DFT results

Compound, Symmetry, Case, Functional, Result, observed
Rb2Na2MgZn3As4, Fmm2, -, BLYP, energy of mixing from RbNaMg2As2 and RbNaZn2As2 in the P4mm structure -6.860 meV/atom, -
TaNiSi, "P-6m2, no. 187", -, PBEsol, formation energy -0.6 eV per atom, -
zinc blende CdO, -, at p = 3 GPa, SCAN, volume 16 Å³ per atom, CdO (Fm-3m) at ambient pressure: volume = 12.94 Å³/atom (diffraction)
InAl2NP2, I-4m2, -, HSE06, calculated band gap 1.1 eV, -